PET-OMAD-S+D3(BJ) (machine-learned potential) gives triclinic Al1 As2 In5 P4 in P1 (biaxial ε∥ = -0.5%, (010) plane) an E(ε) − E(0) of 0.397 meV atom⁻¹ and an average of the two in-plane principal stresses (tension taken as positive) of -0.518 GPa.
Measurements on unstrained MgSiO3 (enstatite, Pbca) find a band gap of 8.8 eV (300 K, normal-incidence specular reflectance). HSE06 predicts that ilmenite-type magnesium metasilicate (-4.5% [11̄00] uniaxial strain, lateral dimensions fixed) has a computed direct band gap of 8.713 eV, a harmonic mean of the directional hole effective masses of 1.379 mₑ, an E(ε) − E(0) of 28.79 meV atom⁻¹ and a σ (uniaxial, tension positive) of -23.73 GPa.
HSE06 gives Ca2CoCuO4 in Immm (Immm order with 100% unlike pairs) (remark: doubtful: it includes the strain energy of another functional's geometry) a formation energy from the elements of -1.9 eV atom⁻¹.
PET-OMAD-S (machine-learned potential) gives tetragonal Pd3 Si4 Y2 Zn1 in P4̄m2 (biaxial ε∥ = -2%, (001) plane) an E(ε) − E(0) of 2.952 meV atom⁻¹ and an average of the two in-plane principal stresses (tension taken as positive) of -1.579 GPa.
rev-vdW-DF2 predicts that ScNi2Pt2Au in Imm2 (+2.4% biaxial strain in the (001) plane) has a computed band gap Eg of 0.0 eV.
r2SCAN gives Nb6Cr5Ni in Immm a mean atomic volume of 15 A^3/atom.
LDA gives trigonal S1 Se9 Ti5 in P3m1 a computed band gap Eg of 0.0 eV.
r2SCAN predicts that orthorhombic Ca2 Gd1 Ir1 in Cmcm has a formation energy from the elements of -0.4 eV atom⁻¹.
LDA gives trigonal Ba1 O8 S2 Sr1 in P3̄m1 an arithmetic mean of the Voigt and Reuss shear moduli of 25.89 GPa, a VRH Young's modulus of 69.40 GPa, a C11 of 106.3 GPa, a C12 of 57.83 GPa and a C13 of 53.73 GPa.
PET-OMat-S (machine-learned potential) predicts that orthorhombic Hf1 O5 Y2 in Cmcm (biaxial ε∥ = +1.2%, (001) plane) has a mean atomic volume of 16 A^3/atom.
Experiment gives unstrained Co (Fm-3m) a volume of 11.13 Å³/atom (diffraction). EAM (force field) predicts that ε-cobalt in P4₁32 (biaxial ε∥ = -1.2%, (001) plane) has a mean atomic volume of 11 A^3/atom.
In experiments on C10H6S2 (P-1), the volume is 11.80 Å³/atom (298 K, diffraction). PET-OMat-S+D3(BJ) (machine-learned potential) predicts that triclinic C₁₀H₆S₂ in P1̄ has a mean atomic volume of 11 A^3/atom.
MACE-MPA-0 (machine-learned potential) predicts that rhombohedral Rh3 Ta2 Y2 in R3̄m has a formation energy from the elements of -0.4 eV atom⁻¹.
r2SCAN predicts that a two-dimensional crystal of cobalt iodide has a CBM depth below vacuum of 5.0 eV.
HSE06 gives BaMgAsO4F in C2/c a computed direct band gap of 6.026 eV.
PET-OMAD-S (machine-learned potential) gives CdAs2 in I4122 (+0.8% biaxial strain in the (100) plane) a mean atomic volume of 25 A^3/atom.